Calculated properties

## cubic AgNi2Sn intermetallic [Fm-3m]
vdW-DF-cx results
incompressibility: 150 GPa

## L10 PtZn, pressure: 2.5 GPa
DFT-LDA results
atomic volume: 13.4 Å^3/atom
observed: PtZn (P4/mmm) at ambient pressure: volume = 14.40 Å³/atom (diffraction)

## GaF3 [R-3c]
DFT (PBEsol) results
theoretical density: 4.471 g cm⁻³
average nearest-neighbor distance: 1.899 angstrom
unit-cell parameter a: 4.982 angstrom
length of lattice vector c: 13.13 angstrom
mean Ga-site bond distance (CN = 6): 1.899 angstrom
observed: density = 4.47 g/cm³ (rhombohedral), a = 5.012, c = 12.99 Å (293 K, diffraction)

## 2H-elemental silver, uniaxial strain ∥ [1-100]: +3%
revPBE results
remark: doubtful
strain energy per atom: 4.751 meV/atom